hexagonal Na3P (P63/mmc): calculated and measured properties

### Lattice constant c
| source | value | notes |
|---|---|---|
| PBEsol | 8.774 Å | calculated |
| PBE | 8.834 Å | calculated |
| HSE06 | 8.774 Å | calculated |
| r2SCAN | 8.761 Å | calculated |
| measured | 8.815 Å | Na3As type |
| measured | 8.814 Å | Na3As type |

### Lattice constant a
| source | value | notes |
|---|---|---|
| PBE | 4.963 Å | calculated |
| r2SCAN | 4.917 Å | calculated |
| PBEsol | 4.926 Å | calculated |
| HSE06 | 4.926 Å | calculated |
| measured | 4.99 Å | Na3As type |

### Density
| source | value | notes |
|---|---|---|
| r2SCAN | 1.8 g/cm³ | calculated |
| r²SCAN+rVV10 | 1.83 g/cm³ | calculated |
| PBEsol | 1.8 g/cm³ | calculated |
| PBE | 1.75 g/cm³ | calculated |
| LAK | 1.85 g/cm³ | calculated |
| HSE06 | 1.8 g/cm³ | calculated |
| HSEsol | 1.83 g/cm³ | calculated |
| r²SCANh | 1.8 g/cm³ | calculated |
| measured | 1.74 g/cm³ | hexagonal, calculated density |

### Volume
| source | value | notes |
|---|---|---|
| LDA | 21.85 Å³/atom | calculated |
| PBE | 23.64 Å³/atom | calculated |
| HSE06 | 23.05 Å³/atom | calculated |
| PET-MAD-S 1.6 (machine-learned potential) | 23.07 Å³/atom | calculated |
| MACE-MPA-0 (machine-learned potential) | 23.47 Å³/atom | calculated |
| RPBE | 24.74 Å³/atom | calculated |
| vdW-DF-cx | 23.92 Å³/atom | calculated |
| CHGNet 0.3.0 (machine-learned potential) | 23.6 Å³/atom | calculated |
| PBE+D3 | 22.47 Å³/atom | calculated |
| PBEsol | 23.05 Å³/atom | calculated |
| r2SCAN | 23.07 Å³/atom | calculated |
| WC | 23.45 Å³/atom | calculated |
| TM | 22.51 Å³/atom | calculated |
| PBEsol+D3(BJ) | 21.54 Å³/atom | calculated |
| measured | 23.32 Å³/atom | 165 K, diffraction |

### Formation energy
| source | value | notes |
|---|---|---|
| HSE06 | -0.392 eV/atom | calculated |
| LAK | -0.466 eV/atom | calculated |
| r2SCAN | -0.469 eV/atom | calculated |
| SCAN | -0.467 eV/atom | calculated |
| TM | -0.345 eV/atom | calculated |
| PBEsol | -0.331 eV/atom | calculated |
| PET-MAD-S 1.6 (machine-learned potential) | -0.473 eV/atom | calculated |
| PBE | -0.356 eV/atom | calculated |
| HSEsol | -0.386 eV/atom | calculated |
| r²SCAN+rVV10 | -0.473 eV/atom | calculated |
| PET-OMat-S (machine-learned potential) | -0.351 eV/atom | calculated |
| LDA | -0.377 eV/atom | calculated |
| r²SCANh | -0.473 eV/atom | calculated |
| BLYP | -0.499 eV/atom | calculated |
| measured | -32 kcal/mol, or -0.347 eV/atom | formation enthalpy, Na3As type |

### Bulk modulus
| source | value | notes |
|---|---|---|
| PET-OMAD-S (machine-learned potential) | 24.54 GPa | calculated |
| PBE | 25.15 GPa | calculated |
| r²SCAN+rVV10 | 28 GPa | calculated |
| CHGNet 0.3.0 (machine-learned potential) | 28.59 GPa | calculated |
| PET-OMat-S (machine-learned potential) | 23.94 GPa | calculated |
| r2SCAN | 27 GPa | calculated |
| LDA | 29.56 GPa | calculated |
| PBEsol | 25.96 GPa | calculated |
| measured | 26.5 GPa | hexagonal Na3As-type, powder, 300 K, XRD pressure-volume data |